First-principles data

Q: What does DFT-PBE give for rhombohedral FeCo [R-3m]?
A: The cell volume per atom is 11.5 Å³/atom.
As measured, FeCo (Pm-3m) has a volume of 11.66 Å³/atom (diffraction).

Q: What does DFT-PBE give for In4NP3 [R3m] (-2% uniaxial strain along [1-100])?
A: The cell volume per atom is 23.6 Å³/atom.

Q: What does rigid-ion Morse (force field) give for MgZn6O7 [C2/m] (+1.2% uniaxial strain along [010])?
A: The cell volume per atom is 9.2 Å³/atom.

Task: estimate the DFT (r2SCAN) result for hexagonal SiPb [P63/mmc].
Answer: cell volume per atom 25.1 Å³/atom

Q: What does MACE-MPA-0+D3(BJ) (machine-learned potential) give for trigonal platinum disulfide (PtS2) [P-3m1] (remark: doubtful: it relaxed to a cell whose proportions differ from the given one's by over 8%)?
A: The cell volume per atom is 18.3 Å³/atom.
In experiments on it, the volume is 18.26 Å³/atom (diffraction).

Task: estimate the PBE+D3(BJ) result for orthorhombic CdGeO2Br2 [Pmm2].
Answer: cell volume per atom 19.0 Å³/atom

Q: What does DFT-PBE give for ScGaO3 [Pnma]?
A: The cell volume per atom is 10.4 Å³/atom.

Q: What does SCAN give for trigonal ZrWGe [P3m1]?
A: The cell volume per atom is 18.4 Å³/atom.

Q: What does PBE+U give for monoclinic Er2Mn3Sb3O14 [C2/m]?
A: The cell volume per atom is 12.3 Å³/atom.

Task: estimate the DFT-PBE result for hexagonal tungsten disilicide.
Answer: cell volume per atom 13.6 Å³/atom
When WSi2 (I4/mmm) is measured, the volume is 13.48 Å³/atom (diffraction).

Task: estimate the LAK result for cubic silver (Ag) [Fm-3m] (at 6 GPa).
Answer: cell volume per atom 18.1 Å³/atom
In experiments on Ag (Fm-3m) at ambient pressure, the volume is 17.05 Å³/atom (293 K, diffraction).

Q: What does PBE+D3(BJ) give for hexagonal bismuth monotelluride (BiTe) [P63/mmc] (relaxed from the NiAs structure type)?
A: The cell volume per atom is 31.9 Å³/atom.
As measured, BiTe (P-3m1) has a volume of 33.89 Å³/atom (diffraction).

Task: estimate the rigid-ion Morse (force field) result for rhombohedral MgZnO2 [R3m] (at 6 GPa).
Answer: cell volume per atom 11.4 Å³/atom

Q: What does DFT-PBEsol give for InAlPAs [P3m1]?
A: The cell volume per atom is 24.1 Å³/atom.

Q: What does MACE-MPA-0 (machine-learned potential) give for AgTe [Pnma]?
A: The cell volume per atom is 27.6 Å³/atom.
Experiment gives it a volume of 25.74 Å³/atom (diffraction).

Task: estimate the DFT (r2SCAN) result for monoclinic cadmium pyroantimonate (Cd2Sb2O7) [C2/m].
Answer: cell volume per atom 15.6 Å³/atom

Q: What does PBEsol+D3 give for trigonal PbSi3C2Ge2 [P3m1]?
A: The cell volume per atom is 17.4 Å³/atom.

Task: estimate the PBE+D3(BJ) result for rhombohedral GaSbSe2Te [R3m].
Answer: cell volume per atom 25.4 Å³/atom

Q: What does Tersoff (force field) give for orthorhombic SiGe [Iba2] ((001) biaxial strain, ε = +1.2%)?
A: The cell volume per atom is 19.9 Å³/atom.

Q: What does DFT (r2SCAN) give for orthorhombic AuCuSn2 [Pnnm] (-1% strain applied along the [010] axis)?
A: The cell volume per atom is 20.8 Å³/atom.

Task: estimate the PBE+D3(BJ) result for SnSeS [P1] (+1% biaxial strain in the (001) plane).
Answer: cell volume per atom 24.3 Å³/atom

Task: estimate the DFT-PBE result for orthorhombic FeRh3AsP2 [Pnma].
Answer: cell volume per atom 14.0 Å³/atom

Task: estimate the DFT-PBEsol result for trigonal Zn3S2Se [P3m1].
Answer: cell volume per atom 20.3 Å³/atom

Task: estimate the DFT-PBE result for orthorhombic Y2ScInN4 [Pmmm].
Answer: cell volume per atom 13.6 Å³/atom

Task: estimate the PET-MAD-S 1.6 (machine-learned potential) result for monoclinic Ti2SiGe3 [C2] (-1% strain applied along the [001] axis).
Answer: cell volume per atom 15.3 Å³/atom

Q: What does CHGNet 0.3.0 (machine-learned potential) give for trigonal TiMoCN [P3m1] (-0.5% strain applied along the [1-100] axis)?
A: The cell volume per atom is 10.3 Å³/atom.

Task: estimate the DFT-PBEsol result for trigonal PbSi7C4Ge4 [P3m1].
Answer: cell volume per atom 16.3 Å³/atom

Q: What does DFT (LDA) give for rutile (titanium dioxide) ((100) biaxial strain, ε = -3%)?
A: The cell volume per atom is 9.9 Å³/atom.
Experimentally, unstrained TiO2 (P42/mnm) has a volume of 10.39 Å³/atom (diffraction).

Task: estimate the GFN1-xTB (tight binding) result for CSi13 [R3].
Answer: cell volume per atom 20.0 Å³/atom

Q: What does PET-OMAD-S (machine-learned potential) give for monoclinic Sc2GeSiO7 [Cm] ((010) biaxial strain, ε = +0.8%)?
A: The cell volume per atom is 12.0 Å³/atom.

Q: What does DFT (r2SCAN) give for monoclinic TiTaWVC2 [Pm] (+0.75% strain applied along the [100] axis)?
A: The cell volume per atom is 12.5 Å³/atom.

Q: What does SevenNet-0 (machine-learned potential) give for tetragonal HfZrC2O8 [I-4m2] (at 3 GPa)?
A: The cell volume per atom is 9.6 Å³/atom.